{"compound": "RaHfS3", "space_group": "Pnma", "method": "HSE06", "calculated smallest direct gap [eV]": 1.78}
{"compound": "Ag₂ScAlHf₂Se₈", "space_group": "P222₁", "method": "HSE06", "calculated smallest direct gap [eV]": 1.27, "calculated band gap including spin-orbit coupling [eV]": 1.14, "crystallographic density Dx [g cm⁻³]": 6.15, "energy relative to the most stable decomposition products [meV/atom]": 46}
{"compound": "ordered Sr₀.₅Ca₀.₅O₂", "space_group": "P2₁/c", "method": "HSEsol", "calculated smallest direct gap [eV]": 5.39, "calculated band gap including spin-orbit coupling [eV]": 5.39, "crystallographic density Dx [g cm⁻³]": 4.07, "energy relative to the most stable decomposition products [meV/atom]": 7}
{"compound": "Na3MnCr3S8", "space_group": "R-3m", "method": "HSE06", "calculated smallest direct gap [eV]": 1.40}
{"compound": "uranium(IV) phosphite (U(HPO₃)₂)", "space_group": "P3̄m1", "method": "HSE06", "calculated smallest direct gap [eV]": 3.35}
{"compound": "ordered W₀.₅Mo₀.₅O₃", "space_group": "P2₁", "method": "HSE06", "calculated smallest direct gap [eV]": 2.69}
{"compound": "Y₆RuO₁₂", "space_group": "R3̄", "method": "HSE06", "calculated smallest direct gap [eV]": 1.08}
{"compound": "CdSi12O24", "space_group": "Pm", "method": "HSE06", "calculated smallest direct gap [eV]": 4.31, "calculated band gap including spin-orbit coupling [eV]": 3.86}
{"compound": "MgF2", "space_group": "I41/amd", "method": "PBEsol", "calculated smallest direct gap [eV]": 7.30, "expt.": "MgF2 (P42/mnm): band gap = 12.4 eV (reflectance)"}
{"compound": "Cs2Ba2Te3", "space_group": "I213", "method": "HSE06", "calculated smallest direct gap [eV]": 2.78}
{"compound": "MgBe₂F₆", "space_group": "C2/c", "method": "HSEsol", "calculated smallest direct gap [eV]": 9.80, "crystallographic density Dx [g cm⁻³]": 2.23, "energy relative to the most stable decomposition products [meV/atom]": 51}
{"compound": "PbSm₂ZrO₇", "space_group": "Ama2", "method": "HSE06", "remark": "4f levels left out", "calculated smallest direct gap [eV]": 3.82}